Computed values

the strontium aluminum gallium oxide Sr$_6$AlGaO$_2$ (No. 139) was studied in PET-OMat-S (machine-learned potential), where its volume equals 27.6 Å³ per atom.

Within r2SCAN+D3(BJ), Na$_2$Bi$_2$O$_2$SSe (No. 99) is found to have a volume of 18.8 Å³ per atom.

Within MACE-MPA-0 (machine-learned potential), RhSbS (No. 31) (-0.75% uniaxial strain along [100]) is found to have a volume of 19.5 Å³ per atom.

Within r2SCAN, the lead cadmium telluride Pb$_4$CdTe$_5$ (No. 12) (at 1.5 GPa) is found to have a volume of 32.4 Å³ per atom.

Sc$_2$TeSe (No. 1) was studied in PBEsol, where its volume equals 22.1 Å³ per atom.

the cadmium mercury selenide CdHg$_4$Se$_5$ (No. 82) (-1.5% biaxial strain in the (001) plane) was studied in PBEsol, where its volume equals 28.6 Å³ per atom.

intermetallic MnCo$_2$Ni$_4$Pt (No. 42) was studied in PBEsol, where its volume equals 11.3 Å³ per atom.

Within PET-OMAD-S (machine-learned potential), the vanadium nickel silicide VNiSi (No. 62) is found to have a volume of 11.9 Å³ per atom.

Nb2Rh2InSb (I-42d) was studied in PET-OMAD-S (machine-learned potential), where its volume equals 19.1 Å³ per atom.

intermetallic Rh$_3$PtCu$_4$ (No. 10) (at 8 GPa) was studied in PBEsol, where its volume equals 12.4 Å³ per atom.

Within r2SCAN-L, intermetallic AuAl (No. 198) is found to have a volume of 16.9 Å³ per atom.

intermetallic Cr$_3$Sn (No. 223) was studied in MACE-MPA-0 (machine-learned potential), where its volume equals 13.8 Å³ per atom.

In the lab, BAs (F-43m) shows a volume of 13.63 Å³/atom (diffraction). Within HSE06, BAs (No. 136) is found to have a volume of 14.3 Å³ per atom.

the lanthanum copper nitride La$_3$CuN$_3$ (No. 123) was studied in r2SCAN, where its volume equals 17.7 Å³ per atom.

Within MACE-MPA-0 (machine-learned potential), intermetallic W$_3$Mo$_2$Ru$_5$ (No. 123) is found to have a volume of 15.0 Å³ per atom.

Be2HgZn2Se5 (R3m) (+0.75% uniaxial strain along [11-20]) was studied in PET-OMat-S (machine-learned potential), where its volume equals 22.4 Å³ per atom.

Within PET-OMAD-S (machine-learned potential), intermetallic Sc$_5$RhPt$_4$ (No. 123) is found to have a volume of 17.1 Å³ per atom.

In experiments on CrSi (P213), the volume is 12.33 Å³/atom (diffraction). the chromium silicide CrSi (No. 14) was studied in r2SCAN, where its volume equals 11.7 Å³ per atom.

Hf$_3$NbCN$_3$ (No. 38) was studied in HSE06, where its volume equals 11.5 Å³ per atom.

Sc$_3$Ta$_2$N$_5$O$_2$ (No. 139) was studied in r2SCAN, where its volume equals 12.5 Å³ per atom.

Cu2GaFeO4 (P-6m2) was studied in MACE-MPA-0 (machine-learned potential), where its volume equals 11.7 Å³ per atom.

Within MACE-MPA-0+D3(BJ) (machine-learned potential), W$_3$S$_2$Se$_2$Te$_2$ (No. 156) is found to have a volume of 21.4 Å³ per atom.

Within SevenNet-l3i5 (machine-learned potential), the copper titanium fluoride CuTiF$_6$ (No. 87) is found to have a volume of 14.9 Å³ per atom.

Sn$_7$Ge$_4$Pb (No. 156) was studied in PBEsol, where its volume equals 31.0 Å³ per atom.

Within r2SCAN+D3(BJ), SiCl$_4$ (No. 217) (at 1 GPa) is found to have a volume of 28.6 Å³ per atom.

Ga2InAs2Sb (P3m1) was studied in r2SCAN, where its volume equals 26.7 Å³ per atom.

Within EAM (force field), intermetallic Ag$_7$Cu$_2$ (No. 139) is found to have a volume of 16.1 Å³ per atom.

Within MACE-MPA-0 (machine-learned potential), the copper thallium telluride CuTlTe$_2$ (No. 115) is found to have a volume of 32.5 Å³ per atom.

the copper germanide Cu$_5$Ge (No. 155) was studied in PET-OMat-S (machine-learned potential), where its volume equals 12.4 Å³ per atom.

Within r2SCAN, intermetallic CoAl$_5$ (No. 189) is found to have a volume of 14.2 Å³ per atom.

In experiments on CaC2 (P-1) at ambient pressure, the volume is 16.32 Å³/atom (diffraction). Within PBEsol, the calcium carbide CaC$_2$ (No. 139) (at 8 GPa) is found to have a volume of 13.9 Å³ per atom.

intermetallic Ru$_4$CoPtAl$_6$ (No. 123) (+1% biaxial strain in the (001) plane) was studied in r2SCAN, where its volume equals 13.3 Å³ per atom.